When unstrained ZnSe (zincblende, F-43m) is measured, the highest zone-centre phonon is 207 cm⁻¹ (Raman scattering).
Q: What does HSE06 give for B1 ZnSe (ε_biax = +3% in the (001) plane, all other strains zero) (remark: without LO-TO splitting)?
A: The highest phonon wavenumber at q = 0 (without LO–TO splitting) is 47 cm⁻¹.

Q: What does r2SCAN give for Ti2RhC (P63/mmc)?
A: The basal-plane ρe-ph at 300 K is 12.25 μΩ cm, the e-ph resistivity at 300 K (I ∥ c) is 27.24 μΩ cm, the λe-ph is 0.244 and the mean free path le of conduction electrons at 300 K is 10.13 nm.

Task: estimate the PBEsol result for Fr2PIBr4 (I4mm).
Answer: E_form -1.15 eV atom⁻¹

Q: What does PBEsol give for Cs₂AcLaS₃O (Pm, no. 6)?
A: The E_form is -2.05 eV atom⁻¹.

Task: estimate the SCAN result for Ag₂ThBr₆ (P-31m, no. 162).
Answer: calculated electronic band gap 3.22 eV

Task: estimate the r2SCAN result for CoAl2 (P-62m).
Answer: density of states within about 0.2 eV of the Fermi energy 0.326 states/eV per atom

Task: estimate the vdW-DF3-opt2 result for K₂GaBiO₄ (P2/m, no. 10).
Answer: compression modulus 89 GPa

Task: estimate the PBEsol result for Sn2Zn3SSe4 (R3m).
Answer: density ρ 6.247 g/cm³, average nearest-neighbour interatomic distance 2.681 angstrom, cell length a 3.877 angstrom, lattice parameter c 47.88 angstrom and ⟨dNN⟩ (Zn site, 6-fold coordination) 2.654 angstrom

Task: estimate the revTPSS result for SrCu₂ (Fd-3m, no. 227).
Answer: calculated electronic band gap 0.00 eV

In experiments on Cu4O3 (I41/amd), the ordered moment is 0.46 μB (single crystal, for Cu, single-crystal neutron diffraction).
Q: What does BEEF-vdW give for Cu₄O₃ (I4₁/amd, no. 141)?
A: The density of states within about 0.4 eV of the Fermi energy is 0.445 states/eV per atom, the electron spin polarization in an energy window around EF is 7.20 % and the highest spin moment of any atom is 0.302 μB.

Q: What does PBEsol give for Co₅Ga (Cmmm, no. 65)?
A: The volume is 10.8 A^3/atom.

Q: What does r2SCAN give for PdAuIn (Imma, no. 74)?
A: The lowest optical-branch frequency at the BZ center (negative for an imaginary mode) is 30.01 cm⁻¹.

Experimentally, unstrained InSb (zincblende, F-43m) has a highest zone-centre phonon of 179.6 cm⁻¹ (300 K, polarized micro-Raman).
Q: What does PET-OMAD-S (machine-learned potential) give for wurtzite InSb ((0001) biaxial strain, ε = -4.5%) (remark: without LO-TO splitting)?
A: The highest phonon wavenumber at q = 0 (without LO–TO splitting) is 187 cm⁻¹.

Task: estimate the PBEsol result for Hg₂Cd₃S₄Se (R3m, no. 160) ((0001) biaxial strain, ε = +1%).
Answer: strain energy 1.451 meV/atom and mean in-plane stress σ∥ (positive = tensile) 0.909 GPa

Q: What does HSE06 give for Rb₂PdClF₂Br (Amm2, no. 38)?
A: The calculated electronic band gap is 3.09 eV.

Q: What does PET-OMAD-S (machine-learned potential) give for LiMgPdSn-type TiFeCoAl?
A: The longitudinal wave speed cL in a polycrystal is 7.297 km s⁻¹, the transverse elastic wave velocity in the polycrystal is 4.295 km s⁻¹ and the Debye temperature (elastic) is 622.5 K.